First-principles data

## AgGa$_{6}$Sn (space group P4/mmm, No. 123)
DFT-PBEsol results
volume: 18.7 Å³ per atom

## Yb$_{2}$FeH$_{6}$ (space group Fm$\bar{3}$m, No. 225)
hybrid DFT (HSE06) results
volume: 9.0 Å³ per atom

## antiperovskite Sr$_{3}$SnO (space group Pm$\bar{3}$m, No. 221)
DFT-PBEsol results
volume: 26.5 Å³ per atom

## C$_{5}$H$_{8}$Te$_{3}$ (space group C2/c, No. 15)
HSE06+D3 results
volume: 15.7 Å³ per atom

## TiBr$_{2}$I$_{2}$ (space group Cmmm, No. 65)
MACE-MPA-0+D3(BJ) (machine-learned potential) results
remark: doubtful: it relaxed to a cell whose proportions differ from the given one's by over 8%
volume: 32.1 Å³ per atom

## HfIr$_{7}$ (space group Fm$\bar{3}$m, No. 225)
HSEsol results
volume: 14.3 Å³ per atom

## SrB2S4 (space group R-3)
PBEsol+D3 results
volume: 20.8 Å³ per atom
expt.: volume 21.93 Å³/atom (diffraction)

## Pt2GeSn (space group Pmma)
DFT-PBEsol results
volume: 18.6 Å³ per atom

## SiO2 (space group P6222), +2.4% uniaxial strain along [0001]
DFT-PBEsol results
volume: 13.9 Å³ per atom
expt.: unstrained SiO2 (P6222): volume 13.23 Å³/atom (diffraction)

## Si3C2Sn (space group P3m1), -0.75% biaxial strain in the (0001) plane
DFT-PBEsol results
volume: 14.9 Å³ per atom

## ZrCoSi (space group Pnma), -1.2% biaxial strain in the (010) plane
optPBE-vdW results
volume: 14.8 Å³ per atom

## Sc4P2SbAsO16 (space group Immm), +1.2% uniaxial strain along [010]
DFT-PBEsol results
volume: 10.5 Å³ per atom

## CS$_{2}$ (carbon bisulfide) (space group P4$_{2}$/mnm, No. 136)
HSE06+D3 results
volume: 31.1 Å³ per atom

## CoGaO$_{3}$ (space group P6$_{3}$/mmc, No. 194)
MACE-MPA-0 (machine-learned potential) results
volume: 10.5 Å³ per atom

## Hf3GeN2 (space group P63/mmc)
MACE-MPA-0 (machine-learned potential) results
volume: 14.1 Å³ per atom

## InBi (indium monobismuthide) (space group P4/nmm, No. 129), (110) biaxial strain, ε = +1.6%
DFT (r2SCAN) results
volume: 32.1 Å³ per atom
expt.: unstrained InBi (P4/nmm): volume 29.88 Å³/atom (diffraction)